First-principles data

PBEsol gives Pb2ClF5 (I4mm) a lattice constant a of 6.263 Å, a lattice constant c of 9.919 Å, a density of 4.651 g/cm³ and a mean distance to the nearest neighbour of 2.182 Å. r2SCAN gives MgAg2Al2 (C2/m) (at 3 GPa) a lattice constant a of 13.13 Å, a lattice constant b of 4.424 Å, a lattice constant c of 2.969 Å, a density of 5.798 g/cm³, a mean distance to the nearest neighbour of 2.698 Å and a shortest distance from Ag to its first shell of neighbours of 2.630 Å. Experimentally, unstrained GaSe (P63/mmc) has a = 3.76, c = 15.94 Å (X-ray diffraction). Experimentally, unstrained GaSe (hexagonal, P63/mmc) has a density of 5.03 g/cm³. r²SCAN+D3(BJ) gives β-GaSe (P63/mmc) (-0.75% uniaxial strain along [1-100]) a lattice constant a of 3.734 Å, a lattice constant c of 16.14 Å, a density of 5.043 g/cm³, a mean distance to the nearest neighbour of 2.439 Å, a shortest distance from Se to its first shell of neighbours of 2.449 Å and a longest distance from Se to its first shell of neighbours of 2.454 Å. r2SCAN gives TiNb5 (Cmmm) (under an applied pressure of 5 GPa) a lattice constant a of 4.599 Å, a lattice constant b of 13.81 Å, a lattice constant c of 3.273 Å, a density of 8.183 g/cm³, a mean distance to the nearest neighbour of 2.802 Å and a shortest distance from Ti to its first shell of neighbours of 2.823 Å. r2SCAN predicts that Rh5Ag (P4/mmm) (under an applied pressure of 4 GPa) has a lattice constant a of 2.693 Å, a lattice constant c of 11.64 Å, a density of 12.25 g/cm³, a mean distance to the nearest neighbour of 2.649 Å and a mean distance from the Ag site to its 12 nearest neighbours of 2.793 Å. PBEsol gives K6Hg3O (C2/m) a lattice constant a of 13.14 Å, a lattice constant b of 7.754 Å, a lattice constant c of 7.171 Å, a density of 3.898 g/cm³, a mean distance to the nearest neighbour of 2.656 Å and a β of the conventional cell of 96.25 °. r²SCAN+rVV10 gives ZrSn2Se6 (C2/m) a lattice constant a of 14.04 Å, a lattice constant b of 3.808 Å, a lattice constant c of 9.226 Å, a density of 5.611 g/cm³, a mean distance to the nearest neighbour of 2.697 Å and a β of the conventional cell of 105.7 °. r2SCAN predicts that TiMn2O6 (P-31m) (remark: not the ground state) has a lattice constant a of 4.782 Å, a lattice constant c of 4.300 Å, a density of 4.948 g/cm³ and a mean distance to the nearest neighbour of 1.892 Å. r2SCAN gives Mg3ZnO4 (P4/nmm) (-0.75% (001) biaxial strain) a lattice constant a of 2.961 Å, a lattice constant c of 16.96 Å, a density of 4.518 g/cm³, a mean distance to the nearest neighbour of 2.094 Å, a shortest distance from O to its first shell of neighbours of 2.093 Å and a longest distance from O to its first shell of neighbours of 2.152 Å. r2SCAN predicts that ScNi2P2 (I4/mmm) has a lattice constant a of 3.736 Å, a lattice constant c of 9.243 Å, a density of 5.774 g/cm³ and a mean distance to the nearest neighbour of 2.344 Å. r2SCAN gives PtAu3 (P4/mmm) a lattice constant a of 2.894 Å, a lattice constant c of 8.078 Å, a density of 19.30 g/cm³ and a mean distance to the nearest neighbour of 2.853 Å. HSE06 predicts that InAl3Sb2P2 (P3m1) has a lattice constant a of 4.179 Å, a lattice constant c of 13.76 Å, a density of 3.999 g/cm³, a mean distance to the nearest neighbour of 2.475 Å, a shortest distance from Al to its first shell of neighbours of 2.372 Å and a longest distance from Al to its first shell of neighbours of 2.666 Å. r2SCAN predicts that lanthanum indate (P63/mmc) has a lattice constant a of 3.836 Å, a lattice constant c of 12.33 Å, a density of 6.377 g/cm³, a mean distance to the nearest neighbour of 2.176 Å, a shortest distance from In to its first shell of neighbours of 2.077 Å and a longest distance from In to its first shell of neighbours of 2.215 Å. PBEsol predicts that LaY4Ag (P4/mmm) has a lattice constant a of 3.576 Å, a lattice constant c of 13.62 Å, a density of 5.742 g/cm³ and a mean distance to the nearest neighbour of 3.331 Å. r2SCAN predicts that ZnHfN2 (I-42d) (+1.6% (001) biaxial strain) has a lattice constant a of 4.777 Å, a lattice constant c of 9.534 Å, a density of 8.302 g/cm³, a mean distance to the nearest neighbour of 2.060 Å, a shortest distance from Hf to its first shell of neighbours of 2.054 Å and a longest distance from Hf to its first shell of neighbours of 2.054 Å. r2SCAN predicts that FeNi3 (I4/mmm) has a lattice constant a of 3.515 Å, a lattice constant c of 7.018 Å, a density of 8.883 g/cm³, a mean distance to the nearest neighbour of 2.483 Å and a mean distance from Fe to its 12 nearest neighbours of 2.484 Å.